Calculations on RhIrPt2 (space group I-4m2) with r²SCAN yield a volume of 14.6 Å³ per atom. With r²SCAN, we obtain for monoclinic InSc5 (space group Cm, #8) a mean Bader basin volume (Sc) of 20.6 Å³ and a mean Bader basin volume (In) of 37.1 Å³. With r²SCAN, we obtain for Ca3Pt3Cu (space group Cmcm) a colour CIELAB (L*) of 73, a colour CIELAB (a*) of 5, a colour CIELAB (b*) of 3 and a colour CIELAB (C*) of 6. Calculations on tetragonal AgGeInSe4 (space group I-4, #82) with r2SCAN+rVV10 yield a hole mass (in the ab plane) of 1.1 m_e and a hole mass (along c) of 1.1 m_e. With r²SCAN, we obtain for tetragonal GeNb2 (space group I4/mmm, #139) a states at the Fermi level per eV per atom of its element (Nb 4d) of 0.63, a states at the Fermi level per eV per atom of its element (Ge 4s) of 0.011 and a states at the Fermi level per eV per atom of its element (Ge 4p) of 0.14. With r2SCAN+rVV10, we obtain for triclinic Cl12H2Pb5 (space group P-1, #2) a mean Bader charge (Pb) of 1.36 e, a mean Bader charge (H) of 0.40 e and a mean Bader charge (Cl) of -0.63 e. Calculations on monoclinic Al2GePd8 (space group C2/m, #12) with r²SCAN yield an absorption of a small sphere in water (400 to 700 nm) of 21 μm²/μm³ and an absorption of a small sphere in water (700 to 1350 nm) of 5.9 μm²/μm³. Calculations on monoclinic lithium iron(III) pyrophosphate (space group P21, #4) with r2SCAN+U yield a mean Bader charge (Li) of 0.92 e, a mean Bader charge (Fe) of 2.07 e, a mean Bader charge (P) of 3.89 e and a mean Bader charge (O) of -1.54 e. With r²SCAN, we obtain for Dy5Ge3B (space group P63/mcm) an electrons per atom (filled shells, Dy 5d) of 2.0, a band centre from the Fermi level (filled shells, Dy 5d) of -2.09 eV, an electrons per atom (filled shells, Ge 4s) of 1.4, a band centre from the Fermi level (filled shells, Ge 4s) of -8.15 eV, an electrons per atom (filled shells, Ge 4p) of 3.1 and a band centre from the Fermi level (filled shells, Ge 4p) of -1.92 eV. With r2SCAN+rVV10, we obtain for tetragonal BrCu2I (space group I-42d, #122) an energy above hull of 44 meV/atom, a cohesive energy of 3.03 eV/atom, a density of 5.68 g/cm³ and a formation energy with spin-orbit coupling of -0.221 eV/atom. With r2SCAN+U, we obtain for Eu2Cu(SO4)2(TeO3)2 (space group P-1) a volume of 13.8 Å³ per atom. In experiments on it, the volume is 13.73 Å³/atom (298 K, diffraction). Calculations on orthorhombic C2GaTa4 (space group Cmcm, #63) with r²SCAN yield a calculated band gap with spin-orbit coupling of 0.00 eV. With r²SCAN, we obtain for monoclinic La3S7Sc2 (space group Cm, #8) a calculated band gap of 0.00 eV. With r2SCAN with spin–orbit coupling, we obtain for orthorhombic O6RaTe2 (space group Cmcm, #63) a valence spin splitting of 0.00 meV, a valence spin splitting coefficient α of 0.00 eV Å, a conduction spin splitting of 0.00 meV and a conduction spin splitting coefficient α of 0.00 eV Å. Calculations on FeSO4·4H2O (space group P21/c) with r2SCAN+U+rVV10 yield a mean Bader basin volume (Fe) of 9.6 Å³, a mean Bader basin volume (H) of 1.8 Å³, a mean Bader basin volume (S) of 3.5 Å³ and a mean Bader basin volume (O) of 15.9 Å³. With r²SCAN, we obtain for tetragonal Hf3MnPt12 (space group P4/mmm, #123) a site moments (Mn) of 4.23 μB.